Calculated properties

crystal; space group; theory; result; experiment
KLuW2O8; C2/c; HSEsol; volume 12.6 Å³/atom; volume 12.85 Å³/atom (293 K, diffraction)
fcc Ir; Fm-3m; RPBE; lattice constant a 3.886 Å; a = 3.839 Å (293 K)